Calculated properties

r2SCAN predicts that cubic AuGa3 (Pm-3n, no. 223) (under an applied pressure of 5 GPa) (remark: doubtful) has an average DOS within approximately ±0.2 eV of the Fermi level of 0.367 states/eV per atom.
PBE+D3(BJ) gives orthorhombic dibismuth triselenide (Pnma, no. 62) (under biaxial strain of +2% in the (100) plane) a unit-cell edge length a of 11.45 Å, a lattice parameter b of 4.203 Å, a unit-cell edge length c of 11.66 Å, a crystallographic density D_x of 7.752 g/cc, an average nearest-neighbor distance of 2.811 Å and a d_min(Bi–first shell) of 2.746 Å. Measurements on Bi2Se3 (Pnma) find a = 11.83, b = 4.09, c = 11.62 Å (diffraction, on the paper's own axes). Measurements on unstrained Bi2Se3 (tetradymite, R-3m) find a density of 7.51 g/cm³.
PBEsol+D3 gives monoclinic Cl4MgZn (C2/m, no. 12) (under biaxial strain of +0.8% in the (100) plane) a cell volume per atom of 20.9 Å³ per atom.
WC gives hcp Ru (P63/mmc) an average DOS within approximately ±0.2 eV of the Fermi level of 0.833 states/eV per atom and a mean carrier speed at the Fermi energy of 6.335 10⁵ m/s.
GFN1-xTB (tight binding) gives W2MoS3Se3 (Cm) (-0.75% biaxial strain in the (001) plane) a cell volume per atom of 17.8 Å³ per atom.
r2SCAN predicts that triclinic BaCr3O9Sr2 (P1, no. 1) has a highest spin moment of any atom of 2.090 μB.
PET-MAD-S 1.6 (machine-learned potential) predicts that rhombohedral Ge2HfN4 (R3m, no. 160) has a cell volume per atom of 11.1 Å³ per atom.
HSE06 predicts that a sheet of Hf3S4Se2 has an E_vac − E_VBM of 6.40 eV.
PBEsol gives monoclinic S5TaV (Pm, no. 6) (under an applied pressure of 12 GPa) a crystallographic density D_x of 6.048 g/cc, an average nearest-neighbor distance of 2.247 Å, a d_min(S–first shell) of 2.130 Å, a d_max from S to its first coordination shell of 2.421 Å and a volume strain ε_V of -23.20 %.
PBE+D3(BJ) predicts that hexagonal zirconium(I) chloride (P6_3mc, no. 186) has an E_f of -0.93 eV/atom. Experimentally, ZrCl (R-3m) has a formation enthalpy of -63 kcal/mol (single crystal, 298.15 K).
PET-OMat-S (machine-learned potential) gives Hf4ZrCN4 (R3m) (+1.2% uniaxial strain along [1-100]) a strain energy of 1.778 meV/atom and a uniaxial tensile stress (negative in compression) of 3.986 GPa.
PBE gives NiAuSn8 (C222) (+1.2% biaxial strain in the (100) plane) a calculated band gap of 0.00 eV.
SevenNet-l3i5 (machine-learned potential) predicts that trigonal CGa2O (P3m1, no. 156) (remark: without LO-TO splitting) has a highest-frequency Γ mode without LO–TO splitting of 642 cm⁻¹.
PET-OMat-S (machine-learned potential) gives monoclinic Al2As3GaIn3P3 (Cm, no. 8) (-1% uniaxial strain parallel to [001]) a strain energy of 0.733 meV/atom and a uniaxial tensile stress (negative in compression) of -0.932 GPa.
MACE-MPA-0 (machine-learned potential) gives ZrNi3GeSi3 (Pm) a cell volume per atom of 14.3 Å³ per atom.
TPSS predicts that cubic perovskite CsCdF3 (Pm-3m) (-1% biaxial strain in the (001) plane) has a calculated E_g^dir of 4.879 eV.